PBEsol predicts that a substitutional S impurity at the Cl site (S<sub>Cl</sub>) in Cu<sub>2</sub>Te<sub>2</sub>O<sub>5</sub>Cl<sub>2</sub> [P-4, No. 81] (25% S doping) (remark: not the ground state) has a total magnetization of the cell of 3 μ_B and a largest on-site spin moment of 0.562 μ_B.
PBEsol predicts that a substitutional Ru impurity at the Co site (Ru<sub>Co</sub>) (14-fold site) in rhombohedral Y<sub>2</sub>Co<sub>17</sub> (substitution level 1/34) has a D(E) averaged from about 0.4 eV below to about 0.4 eV above E<sub>F</sub> of 1.161 states/eV per atom, a spin polarization near the Fermi level of -57.48 %, a total magnetization of the cell of 49.71 μ_B and a largest on-site spin moment of 1.701 μ_B.
TM gives Zr<sub>2</sub>TiPdTe<sub>8</sub> [Pm, No. 6] (remark: doubtful: it includes the strain energy of another functional's geometry) a formation energy of -0.70 eV per atom.
PBEsol gives Au<sub>5</sub>Sn<sub>4</sub>(101) surface [I4/m, No. 87] (11.3 Å thick layer) a workfunction of 4.49 eV.
PBEsol gives a neutral Ir antisite on the Ti site (Ir<sub>Ti</sub>) in Ti<sub>3</sub>Nb<sub>3</sub>Ir<sub>2</sub> [R32, No. 155] (32 atoms per supercell) a D(E) averaged from about 0.4 eV below to about 0.4 eV above E<sub>F</sub> of 0.811 states/eV per atom.
r2SCAN gives tetragonal zirconium trialuminide(100) surface (8.0 Å thick layer) (remark: doubtful) a D(E) averaged from about 0.2 eV below to about 0.2 eV above E<sub>F</sub> of 0.461 states/eV per atom.
PBEsol predicts that a neutral Rh vacancy in La2Rh3Au [R-3m] (24-atom cell, from the pure elements) has a ΔE<sub>f</sub> of 1.90 eV.
Experimentally, undoped BN (3-layer polytype, R3m) has an optical gap of 5.95 eV (8 K, micro-photoluminescence). HSE06 gives C substituting for N in r-BN [R3m] (1 in 32) a calculated maximum bandgap in the neighbourhood of the Fermi energy of 2.956 eV, a calculated gap between the highest occupied and lowest unoccupied levels of 1.944 eV, a total magnetization of the cell of 1 μ_B and a largest on-site spin moment of 0.284 μ_B.